| crystal | symmetry | system | measured | method | ΔEf [eV atom⁻¹] |
|---|---|---|---|---|---|
| rhombohedral ordered InSe0.5S0.5 | R3m, rhombohedral | - | - | HSE06 | -0.63 |
| orthorhombic BiLi2K | Pmmn, orthorhombic | - | - | r²SCAN+rVV10 | -0.60 |
| monoclinic MnNi2O4 | C2/c, monoclinic | - | - | r²SCAN+U | -1.35 |
| tetragonal AgO | P4/mbm, tetragonal | - | AgO (P21/c): formation enthalpy -12.1 kJ/mol (298 K) | PBE | -0.06 |
| monoclinic NbFeBr6 | C2, monoclinic | - | - | PBE+U | -0.82 |
| rhombohedral SnGa4TeSe4 | R3m, rhombohedral | - | - | r²SCAN+rVV10 | -0.55 |
| B2 InPd | - | - | formation enthalpy -122.8 kJ/mol (powder, 320 K, liquid-tin solution calorimetry) | r²SCAN | -0.57 |
| tetragonal Os3Nd2Si3 | P4/nmm, tetragonal | no spin | - | r²SCAN | -0.73 |